Ba2 O6 Pb1 Ti1 (Fm-3m)
functional: HSE06
calculated VBM–CBM gap: 3.0 eV

IrAl5 (R-3c), +1.6% biaxial strain in the (0001) plane
functional: PBE
calculated VBM–CBM gap: 0.0 eV

O6 Sb1 Ta1 Zn1 (F-43m)
functional: PBE
calculated VBM–CBM gap: 0.0 eV

Cd1 S2 Zn1 (R3m)
functional: GW (G₀W₀@PBEsol)
calculated VBM–CBM gap: 2.3 eV

Na3LiFe4S8 (P1)
functional: HSE06
calculated VBM–CBM gap: 2.5 eV

Fe2 Ti1 V1 (P4/mmm)
functional: rSCAN
remark: doubtful
calculated VBM–CBM gap: 0.0 eV

Fe1 Mn1 (P4/mmm)
functional: TPSS
remark: doubtful
calculated VBM–CBM gap: 0.0 eV

tetragonal SrTiO3 (I4/mcm)
functional: GW (G₀W₀@PBE)
calculated VBM–CBM gap: 3.5 eV
measured: band gap = 3.22 eV (perovskite, single crystal, 8 K, photoluminescence)

KTlH2O2 (Amm2), at 6 GPa
functional: rSCAN
calculated VBM–CBM gap: 2.3 eV

In2NAs (P3m1)
functional: r2SCAN+D4
calculated VBM–CBM gap: 0.0 eV

Ba1 Ca1 Hf1 O6 Zr1 (I-4), (100)-plane biaxial strain: +1%, cell clamped out of plane
functional: PBE0@PBE
calculated VBM–CBM gap: 6.3 eV

Al3 Ga1 O6 (R3)
functional: PBE0@PBE
calculated VBM–CBM gap: 7.4 eV
measured: Al3 Ga1 O6 (alloy, R-3c): band gap = 7.88 eV (film, XPS energy-loss onset)

Hf1 O6 Zr2 (C2), constrained to the HfTi<sub>2</sub>O<sub>6</sub> lattice
functional: PBEsol
calculated VBM–CBM gap: 4.7 eV

Be1 Te2 Zn1 (P3m1)
functional: GW (G₀W₀@PBE)
calculated VBM–CBM gap: 2.6 eV

Ga2Al2Sb3As (Amm2)
functional: LDA
remark: doubtful: the gap is so narrow that the bands may be crossed or inverted
calculated VBM–CBM gap: 0.1 eV

cesium dichloroiodide (R-3m), under +3% shear between [0001] and [1-100]
functional: PBE0@PBE
calculated VBM–CBM gap: 4.0 eV

wurtzite ZnS (P63mc)
functional: PBE+U
calculated VBM–CBM gap: 2.4 eV
measured: band gap = 3.91 eV (2H, 2 K, gap at Gamma)

Ta4VCr2N7 (C2/m)
functional: HSE06
calculated VBM–CBM gap: 0.0 eV

Al1 Ge1 La1 O6 Ti1 (F-43m)
functional: HSE06
calculated VBM–CBM gap: 4.1 eV

Ge3 Hf3 N8 (R3)
functional: HSE06@PBE
calculated VBM–CBM gap: 2.2 eV

Ge1 Se1 Sn2 Te2 (P-3m1), +1.6% biaxial strain parallel to (0001)
functional: r2SCAN
calculated VBM–CBM gap: 0.0 eV

Al1 Au1 O4 Zn1 (R3m), under 8 GPa pressure
functional: PBEsol
calculated VBM–CBM gap: 0.0 eV

Cd1 Se2 Zn1 (P3m1), ε = -3% along [1-100], all other strain components zero
functional: PBEsol
calculated VBM–CBM gap: 0.6 eV
measured: unstrained Cd1 Se2 Zn1 (alloy, F-43m): band gap = 2.1 eV (experimental value quoted from Adachi's 2009 compilation)

ScAlN2 (P-6m2)
functional: WC
calculated VBM–CBM gap: 1.7 eV

Mo1 S2 Se2 W1 (P3m1), -3.6% biaxial strain parallel to (0001)
functional: HSE06@PBE
calculated VBM–CBM gap: 0.8 eV
measured: Mo1 S2 Se2 W1 (alloy, P63/mmc): optical gap = 1.74 eV (nanostructure, UV-Vis absorbance)

Al1 As3 In2 (P3m1), ε = -3% along [1-100], all other strain components zero
functional: PBE+D3(BJ)
calculated VBM–CBM gap: 0.3 eV

copper(II) chloride (P-3m1)
functional: PBE+D3(BJ)
calculated VBM–CBM gap: 0.0 eV

Cd4 S3 Se3 Zn2 (P3m1)
functional: HSE06
calculated VBM–CBM gap: 1.8 eV

Ca2 La1 Na1 O12 Ti4 (P-42m)
functional: HSE06+D3(BJ)-ATM
calculated VBM–CBM gap: 3.3 eV

Ag3 Cu3 Sn2 (Amm2), -0.5% axial strain in the [010] direction
functional: PBE
calculated VBM–CBM gap: 0.0 eV

Sb1 Te3 Tl3 (R3m)
functional: GW (G₀W₀@PBEsol)
calculated VBM–CBM gap: 0.5 eV

Ge3 N8 Si3 (Imm2)
functional: HSE06@PBE
calculated VBM–CBM gap: 3.3 eV